Simulation summary

Q: What does r2SCAN meta-GGA give for cubic Cu1 Ga5 Se8 (F-43m) (remark: without LO-TO splitting)?
A: The highest phonon wavenumber at q = 0 (without LO–TO splitting) is 249 cm^-1.

Task: estimate the PET-OMat-S (machine-learned potential) result for trigonal C2 K2 Pt1 (P-3m1) (under biaxial strain of +4.5% in the (11-20) plane, other dimensions fixed) (remark: without LO-TO splitting).
Answer: highest phonon wavenumber at q = 0 (without LO–TO splitting) 1690 cm^-1
Experimentally, unstrained C2 K2 Pt1 (P-3m1) has a highest zone-centre phonon of 1840 cm⁻¹ (powder, Raman).

Q: What does DFT (PBEsol) give for a 2D slab of Br2 Fe1 (biaxially strained in plane by +3%) (remark: without LO-TO splitting)?
A: The highest phonon wavenumber at q = 0 (without LO–TO splitting) is 223 cm^-1.

Task: estimate the DFT-LDA result for rhombohedral N2 Sr1 Zr1 (R-3m) ((0001) biaxial strain, ε = -1.6%) (remark: without LO-TO splitting).
Answer: highest phonon wavenumber at q = 0 (without LO–TO splitting) 620 cm^-1

Q: What does SevenNet-l3i5 (machine-learned potential) give for Nb4Ag (I4/mmm) (remark: doubtful: it relaxed to a cell whose proportions differ from the given one's by over 8%; without LO-TO splitting)?
A: The highest phonon wavenumber at q = 0 (without LO–TO splitting) is 218 cm^-1.

Q: What does PET-MAD-S 1.6 (machine-learned potential) give for rhombohedral C7 Sn1 (R3) (remark: without LO-TO splitting)?
A: The highest phonon wavenumber at q = 0 (without LO–TO splitting) is 1146 cm^-1.

Q: What does DFT (PBEsol) give for orthorhombic As1 Ca1 Hg1 I1 (Pmm2) (remark: without LO-TO splitting)?
A: The highest phonon wavenumber at q = 0 (without LO–TO splitting) is 235 cm^-1.

Q: What does GFN1-xTB (tight binding) give for a 2D slab of S1 Se1 W1 (biaxially strained in plane by -1.6%) (remark: without LO-TO splitting)?
A: The highest phonon wavenumber at q = 0 (without LO–TO splitting) is 430 cm^-1.